DFT results

Mg4IrCuGe2 (P-6m2) by r2SCAN → DOS within ~0.2 eV of E_F 0.220 states/eV per atom
Ga2AlB3N2P4 (Cm), -0.75% biaxial strain in the (001) plane by PBEsol → strain energy 1.294 meV per atom, average of the two in-plane principal stresses (tension taken as positive) -2.137 GPa
Ir2Si (Fm-3m) by LAK → computed band-gap energy 0.00 eV
Al5P2AsN2 (I-4m2), at 3 GPa by r2SCAN → minimum optical phonon frequency ω_min at the Γ point (imaginary modes negative) 83.60 1/cm, ε_∞ (isotropic average) 7.093, directionally averaged long-wavelength refractive index 2.663
Mg3BN3 (P4/mmm) by r²SCAN0 → cell volume per atom 10.5 A^3/atom [measured: Mg3BN3 (P63/mmc): volume 12.46 Å³/atom (diffraction)]
LaIrAs (I41md), +2% biaxial strain in the (100) plane, other dimensions held by PBEsol → minimum optical phonon frequency ω_min at the Γ point (imaginary modes negative) 55.11 1/cm
In2GaAl3As6 (P31m) by WC → computed minimum vertical band gap 0.773 eV
ZnCdO2 (P4/mmm) by LDA → DOS within ~0.2 eV of E_F 0.122 states/eV per atom
Ag2CuAl6 (P-3m1) by HSE06 → cell volume per atom 17.7 A^3/atom
MgCdHg2Te4 (Cm) by PBEsol → cell volume per atom 34.1 A^3/atom
La2InSn (P4/mmm) by SCAN → DOS within ~0.2 eV of E_F 0.768 states/eV per atom, mean carrier speed at the Fermi energy 3.349 10⁵ m/s
Sn4Ge3Si3 (Imm2) by MACE-MPA-0 (machine-learned potential) → Debye characteristic temperature from elastic data 237.1 K
Sn3Ge4C (P3m1) by PBEsol → minimum optical phonon frequency ω_min at the Γ point (imaginary modes negative) 31.27 1/cm
K2H2S (C2/c) by SCAN+rVV10 (remark: doubtful) → hole eff. mass (directional harmonic avg.) 3.323 m_e
YAl2Ge2 (P-3m1) by r2SCAN → minimum optical phonon frequency ω_min at the Γ point (imaginary modes negative) 112.5 1/cm
AuH4WNS4 (I-4) by HSE06+D3(BJ) (remark: without LO-TO splitting) → top zone-centre optical mode 3415 1/cm